Q: What does DFT-HSE06 give for the (110) facet of AsGa$_2$Sb in I$\bar{4}$2d (4.2 Å slab)?
A: The computed band gap is 1.87 eV.
Experimentally, bulk GaAs0.5Sb0.5 (alloy, F-43m) has a band gap of 0.81 eV.

Task: estimate the DFT-HSE06 result for the (0001) facet of Al$_2$CoFe$_4$ in R$\bar{3}$m (11.5 Å slab).
Answer: computed band gap 0.00 eV

Task: estimate the DFT-HSE06 result for the (110) facet of NiSiTh in I4$_1$md (5.7 Å slab).
Answer: computed band gap 0.00 eV

Q: What does DFT-HSE06 give for the (110) facet of platinum digermanide in Pnnm (12.7 Å slab)?
A: The computed band gap is 0.00 eV.
Experiment gives bulk PtGe2 (Pnnm) a band gap of 0 eV (metallic, no gap).

Q: What does DFT-PBEsol give for the (11$\bar{2}$0) facet of HfMoN$_2$ in P$\bar{6}$m2 (7.3 Å slab)?
A: The computed band gap is 0.00 eV.

Task: estimate the DFT-PBEsol result for the (001) surface of RhNi4 in I4/mmm (8.7 Å film).
Answer: computed band gap 0.00 eV

Task: estimate the DFT-HSE06 result for CSi$_3$ in P$\bar{4}$m2.
Answer: computed band gap 0.60 eV

Task: estimate the DFT-HSE06 result for the (100) surface of Sr2CdPAs in Cmc21 (8.7 Å film).
Answer: computed band gap 0.96 eV

Q: What does HSEsol give for a freestanding sheet of Hf$_2$S$_2$SeTe in Pm (2-layer slab)?
A: The computed band gap is 0.35 eV.

Task: estimate the DFT-HSE06 result for CoGeMn in P$\bar{6}$2m.
Answer: computed band gap 0.00 eV

Task: estimate the AM05 result for the (100) facet of AuCZr$_2$ in Cmcm (6.5 Å slab).
Answer: computed band gap 0.00 eV

Task: estimate the r2SCAN-L result for AgTi$_2$Zr$_3$ in P4/mmm.
Answer: computed band gap 0.00 eV

Q: What does HISS give for the (111) surface of Rb2RuI6 in Fm-3m (12.7 Å film)?
A: The computed band gap is 1.65 eV.

Task: estimate the DFT-HSE06 result for Nb$_3$Ru$_4$Ta in P4/mmm.
Answer: computed band gap 0.00 eV

Q: What does DFT-HSE06 give for MgScAu2Si2 in P-6m2?
A: The computed band gap is 0.00 eV.

Q: What does DFT-r2SCAN give for the (010) facet of Hg$_2$S$_3$SeZn$_2$ in Cm (6.0 Å slab)?
A: The computed band gap is 2.05 eV.

Task: estimate the HSE12s result for the (100) facet of Fe$_2$Se$_2$Tl in I4/mmm (7.2 Å slab).
Answer: computed band gap 0.00 eV

Q: What does MS0 give for HfTaS2Se2 in C2/m?
A: The computed band gap is 0.00 eV.

Task: estimate the rev-vdW-DF2 result for BaCu in R-3m.
Answer: computed band gap 0.00 eV

Q: What does vdW-DF-cx give for the (10$\bar{1}$0) facet of Ga$_2$Mg$_6$Mn in P$\bar{6}$2m (6.9 Å slab) (remark: not the ground state)?
A: The computed band gap is 0.00 eV.

Task: estimate the DFT-HSE06 result for HgMg$_3$SeTe$_3$ in R3m.
Answer: computed band gap 1.96 eV

Q: What does DFT-HSE06 give for the (111) facet of In$_2$Mg$_6$N in Fm$\bar{3}$m (10.2 Å slab)?
A: The computed band gap is 0.00 eV.

Q: What does DFT-HSE06 give for the (001) facet of HfIn$_2$O$_5$ in Cmcm (16.1 Å slab)?
A: The computed band gap is 3.63 eV.

Task: estimate the r2SCAN+rVV10 result for the (11$\bar{2}$0) facet of CCrMoN in P$\bar{3}$m1 (4.1 Å slab).
Answer: computed band gap 0.00 eV

Task: estimate the HSE12s result for the (100) facet of AuInSr in Pnma (15.3 Å slab).
Answer: computed band gap 0.00 eV

Q: What does DFT-r2SCAN give for the (11$\bar{2}$0) facet of Al$_2$N$_2$Ti$_3$V in P3m1 (4.4 Å slab)?
A: The computed band gap is 0.00 eV.

Q: What does BEEF-vdW give for the (10$\bar{1}$0) facet of InNi$_3$ in P6$_3$/mmc (4.6 Å slab)?
A: The computed band gap is 0.00 eV.
Experiment gives bulk InNi3 (P63/mmc) a band gap of 0 eV (a metal, no gap).

Q: What does SG4 give for the (100) surface of Ca4Rh2Zn3 in C2/m (14.5 Å film)?
A: The computed band gap is 0.00 eV.

Q: What does BEEF-vdW give for the (001) surface of Ti2Fe3Pt4 in C2/m (7.7 Å film)?
A: The computed band gap is 0.00 eV.

Q: What does optB88-vdW give for the (11$\bar{2}$0) facet of Pd$_3$Pt in P$\bar{6}$m2 (4.1 Å slab)?
A: The computed band gap is 0.00 eV.

Task: estimate the HSEsol result for the (010) facet of dibarium silicide in Pnma (10.5 Å slab).
Answer: computed band gap 0.38 eV

Task: estimate the DFT (LDA) result for Ni6AgBi in P4/mmm.
Answer: computed band gap 0.00 eV